formula; space group; case; theory; remark; result; measured
cubic C; Fd-3m; -; rev-vdW-DF2; -; lattice constant a 3.566 Å; a = 3.567 Å (diamond, natural diamond)
hexagonal LaCu₂; P6/mmm; -; BEEF-vdW, with its ensemble's spread; -; formation energy -0.26 eV/atom; -
alpha-SeO₂; -; -; r²SCAN+rVV10; -; calculated band gap 4.03 eV; -
pyrite-type RuS₂; Pa-3; -; BLYP; -; lattice constant a 5.771 Å; a = 5.607 Å (pyrite)
CsCl-type TmZn; -; -; optB86b-vdW; -; formation energy -0.37 eV/atom; -
GdFeO3-type YTiO₃; -; -; DFT-LDA; -; "elastic constant C33 308 GPa; elastic constant C44 70.0 GPa; elastic constant C66 101 GPa"; -
orthorhombic MnGeO₃; Pbca; -; r²SCAN+D4; -; spin moment of Mn 4.14 μB; ordered moment 4.04 μB (orthopyroxene (enstatite type), for Mn, 4.2 K, second Mn sublattice, neutron diffraction)
orthorhombic Ba₅(BO₃)₃F; Pnma; -; GGA-PBE; -; volume 16.7 Å³/atom; volume 16.12 Å³/atom (293 K, diffraction)
defect chalcopyrite CdGa₂S₄; -; -; BLYP; -; volume 25.2 Å³/atom; volume 22.37 Å³/atom (diffraction)
spinel CdCr2O4; Fd-3m; -; HSE; without LO-TO splitting; highest zone-center phonon frequency 704 cm-1; highest zone-centre phonon 647 cm⁻¹ (cubic spinel, single crystal, 290 K, Raman scattering)
zircon-type LuVO4; I41/amd; -; GGA-PBE; without LO-TO splitting; highest zone-center phonon frequency 883 cm-1; highest zone-centre phonon 899 cm⁻¹ (Raman)
cubic AuGa₂; Fm-3m; -; LAK; -; volume 20.0 Å³/atom; volume 18.57 Å³/atom (diffraction)
B3 AlSb; -; -; r²SCAN, corrected for spin-orbit coupling; -; calculated band gap 1.29 eV; band gap 1.62 eV (300 K)
braunite Mn₇SiO₁₂; -; -; B3LYP; -; calculated band gap 2.08 eV; -
hexagonal Hg₃AsS₄Br; P6₃mc; on the r2SCAN structure; PBEsol with ACBN0's U's; -; calculated band gap 1.72 eV; band gap 2.43 eV (optical absorption)
Pb4Ga4GeS12; P-421c; -; r²SCAN+D3; -; volume 23.4 Å³/atom; volume 23.43 Å³/atom (293 K, diffraction)